DFT results

Task: estimate the TPSSh result for InAl2NAs2 [I-4m2] (+1% biaxial strain in the (001) plane).
Answer: calculated min. direct gap 0.346 eV

Q: What does MVS give for Ga₄InP₂Sb₃ [R3m] (pressure: 2 GPa)?
A: The calculated min. direct gap is 0.401 eV.

Task: estimate the HSE06 result for CaMgBa₂Se₄ [P2/m].
Answer: calculated min. direct gap 2.684 eV

Task: estimate the HSEsol result for AuCa₂O₂Cl [R3̄m] (lattice fixed to that of Ca₂AuO₂Br).
Answer: calculated min. direct gap 4.110 eV

Q: What does HSE06 give for Tl₂Al₂SSe₃ [P3m1] (-3% isotropic strain within the (0001) plane)?
A: The calculated min. direct gap is 1.255 eV.

Task: estimate the HSE06 result for tetradymite (Bi₂Te₂S) [R3̄m] (shear strain of +1.12% between the [11̄00] and [0001] directions).
Answer: calculated min. direct gap 0.743 eV
As measured, unstrained Bi2Te2S (R-3m) has a band gap of 0.22 eV (polycrystal, from the Seebeck coefficient against temperature).

Task: estimate the HSE06 result for Cd₂SnSSe₂ [P3m1].
Answer: calculated min. direct gap 1.195 eV

Task: estimate the DD-r²SCANH result for YSF [Pnma] (on the lattice of LaSF).
Answer: calculated min. direct gap 4.984 eV

Task: estimate the HSEsol result for PbGa₂Br₆ [R3].
Answer: calculated min. direct gap 3.327 eV

Task: estimate the MS1 result for TiNaKF₆ [P312] (+2% isotropic strain within the (101̄0) plane).
Answer: calculated min. direct gap 5.729 eV

Task: estimate the vdW-DF result for InGaSSe [P63mc].
Answer: calculated min. direct gap 0.494 eV

Task: estimate the LDA result for Li₃SbSe₂Te₂ [Cmm2].
Answer: calculated min. direct gap 1.033 eV

Q: What does DD-r²SCANH give for GaLuRb₂Br₆ [R3̄]?
A: The calculated min. direct gap is 5.456 eV.

Q: What does HSE06 give for GaGeO₃ [P3̄1m]?
A: The calculated min. direct gap is 3.857 eV.

Task: estimate the r²SCAN+D3(BJ) result for orthorhombic silicon(IV) sulfide [Ibam] (-1.5% [010] uniaxial strain).
Answer: calculated min. direct gap 3.472 eV

Task: estimate the DD-RSH-CAM result for caesium azide [P4/mmm].
Answer: calculated min. direct gap 7.067 eV

Q: What does HISS give for α-PbO2-type titanium(IV) oxide (+2.4% [010] uniaxial strain)?
A: The calculated min. direct gap is 4.950 eV.
Experimentally, unstrained TiO2 (anatase, I41/amd) has a smallest direct gap of 3.5 eV.

Q: What does r²SCAN+rVV10+SOC give for ZnHg₂SnS₄ [I4̄2m]?
A: The calculated min. direct gap is 1.606 eV.

Task: estimate the TPSS result for Ge₅Si₃ [R3m].
Answer: calculated min. direct gap 0.728 eV

Q: What does HSE06 give for LuNaO₂ [P6₃/mmc] (pressure: 4 GPa)?
A: The calculated min. direct gap is 5.570 eV.

Q: What does r²SCAN+SOC give for rhombohedral lanthanum aluminium oxide (-1.2% [11̄00] uniaxial strain)?
A: The calculated min. direct gap is 4.256 eV.
Experiment gives unstrained LaAlO3 (perovskite, R-3c) a band gap of 5.6 eV.

Q: What does optB88-vdW give for MgHg3Te4 [I-42m] (remark: doubtful: the gap is so narrow that the bands may be crossed or inverted)?
A: The calculated min. direct gap is 0.047 eV.

Task: estimate the evGW0@r²SCAN result for MgAg₂GeSe₂Te₂ [C2] (lattice fixed to that of Ag₂CdGeSe₂Te₂).
Answer: calculated min. direct gap 1.001 eV

Q: What does HSE06 give for BeMgGe₂P₄ [I4̄] (-1.2% isotropic strain within the (001) plane)?
A: The calculated min. direct gap is 2.033 eV, the ΔE vs. the undeformed cell is 2.359 meV per atom and the average in-plane stress (σ_xx + σ_yy)/2 (tensile > 0) is -1.612 GPa.

Q: What does HSE06 give for CuGa3As2Te2 [P-4m2] (+0.5% biaxial strain in the (110) plane)?
A: The calculated min. direct gap is 0.902 eV.

Q: What does r²SCANh give for Bi₄Sr₃BaCs₄ [I4̄2m] (-0.8% isotropic strain within the (001) plane)?
A: The calculated min. direct gap is 1.510 eV.

Q: What does TASK give for Al₅GaN₆ [P3m1] (-3% [0001] uniaxial strain)?
A: The calculated min. direct gap is 4.879 eV.

Task: estimate the HSE06+D3(BJ) result for Zr₃S₄Se₂ [P3m1].
Answer: calculated min. direct gap 1.891 eV

Task: estimate the HSE06 result for Ca₄SbCl₅ [Immm].
Answer: calculated min. direct gap 2.057 eV

Task: estimate the PBEsol+D3(BJ) result for ZnSiN2 [R3m] (+4.5% shear strain between [1-100] and [0001]).
Answer: calculated min. direct gap 0.759 eV

Task: estimate the PBEsol result for CdMgRb₂As₂ [P4̄m2].
Answer: calculated min. direct gap 0.512 eV

Q: What does TM give for Cs3PS3 [R3m] (-1.5% uniaxial strain along [1-100])?
A: The calculated min. direct gap is 2.493 eV.